First-principles data

Calculations on In3GaAs3Sb (P4/mmm) with DFT (PBEsol) yield a formation energy of 0.02 eV/atom.

Calculations on LaCoIr4 (Cmmm) (at 10 GPa) with PET-OMat-S (machine-learned potential) yield a volume of 16.4 Å³/atom.

Calculations on MgAgPS2O2 (No. 5) with SG4 yield a lowest optical phonon at the zone centre (negative if imaginary) of 55.78 cm⁻¹.

Calculations on Au2NiCo3Mn2N (No. 42) (-1.5% isotropic strain within the (001) plane) with HSE06 hybrid DFT yield a calculated band gap of 0.00 eV.

Calculations on Mo2Zr3HfSi4 (No. 8) with optPBE-vdW (remark: doubtful: it includes the strain energy of another functional's geometry) yield a formation energy of -0.74 eV/atom.

With revTPSS, we obtain for Pt4CdCa2Ge3 (No. 115) a density of states within about 0.2 eV of the Fermi level of 0.544 states/eV per atom.

With HISS, we obtain for Sn3Np (No. 123) (+1% isotropic strain within the (100) plane) a magnetic moment of 0.00 μB/atom.

Calculations on Mo (I4/mmm) with PBEsol+SOC yield a calculated band gap of 0.00 eV. Experimentally, Mo (Im-3m) has a band gap of 0 eV (a metal, no gap).

With DFT (PBEsol), we obtain for YGaSnSi (P4/mmm) (+3% biaxial strain in the (110) plane) a calculated band gap of 0.00 eV.

Calculations on HfO (No. 189) (-2% [11-20] uniaxial strain) with r2SCAN meta-GGA yield a lattice constant a of 5.199 Å, a lattice constant c of 3.195 Å, a density of 13.12 g/cm³, a mean distance to the nearest neighbour of 2.149 Å, a shortest distance from O to its first shell of neighbours of 2.103 Å and a longest distance from O to its first shell of neighbours of 2.243 Å.

With r2SCAN meta-GGA, we obtain for Bi2TeO6 (No. 41) a calculated smallest direct gap of 1.978 eV.

With DFT (PBEsol), we obtain for NiGeO2 (No. 1) a lattice constant a of 4.274 Å, a lattice constant b of 4.817 Å, a lattice constant c of 5.234 Å, a density of 5.975 g/cm³, a mean distance to the nearest neighbour of 1.843 Å and a shortest distance from O to its first shell of neighbours of 1.803 Å.

Calculations on AlCd2AgSe4 (No. 8) (+1.5% [100] uniaxial strain) with HSE06 hybrid DFT yield a lattice constant a of 15.70 Å, a lattice constant b of 4.167 Å, a lattice constant c of 7.442 Å, a density of 5.172 g/cm³, a mean distance to the nearest neighbour of 2.504 Å and a shortest distance from Cd to its first shell of neighbours of 2.579 Å.

Calculations on Ru8Mn4SbAs3 (No. 221) (-0.75% [001] uniaxial strain) with PBEsol+DMFT yield a largest lasting moment of a d shell in the paramagnet of 3.573 μB and a largest instantaneous moment of a d shell of 3.725 μB.

Calculations on AgSbSe (No. 62) (-0.8% [001] uniaxial strain) with r2SCAN meta-GGA yield an energy relative to the unstrained cell of 0.146 meV/atom and a uniaxial stress, positive in tension of -0.197 GPa.

With r2SCAN+SOC, we obtain for Mo3Hf2 (No. 166) a density of states within about 0.2 eV of the Fermi level of 0.872 states/eV per atom.

With DFT (PBEsol), we obtain for Al2CuNi3 (No. 156) (+1.2% isotropic strain within the (11-20) plane) a volume of 11.9 Å³/atom.

Calculations on a freestanding sheet of ordered W0.5Mo0.5S2 with HSEsol yield a calculated smallest direct gap of 2.182 eV.

Calculations on Ni4Pt3RuGe4 (No. 156) with TM (remark: doubtful: it includes the strain energy of another functional's geometry) yield a formation energy of -0.26 eV/atom.

With RPA@r2SCAN, we obtain for InMoNbC (No. 164) a formation energy of -0.28 eV/atom.

With r2SCAN+D3(BJ), we obtain for LiO2Br (No. 63) an electron effective mass of 0.87 m_e.

Calculations on Re2U (No. 194) (+2% [0001] uniaxial strain) with r2SCAN meta-GGA yield a lattice constant a of 5.473 Å, a lattice constant c of 8.314 Å, a density of 18.80 g/cm³, a mean distance to the nearest neighbour of 2.650 Å, a shortest distance from U to its first shell of neighbours of 2.676 Å and a longest distance from U to its first shell of neighbours of 2.676 Å. In experiments on unstrained Re2U (P63/mmc), a = 5.433, c = 8.561 Å (diffraction).

Calculations on P3-type VNaS2 (-2% [11-20] uniaxial strain) with SevenNet-0 (machine-learned potential) (remark: not the ground state) yield an energy relative to the unstrained cell of 1.117 meV/atom and a uniaxial stress, positive in tension of -0.970 GPa.

With DFT (PBEsol), we obtain for SnIn3Cu12 (No. 123) a volume of 13.6 Å³/atom.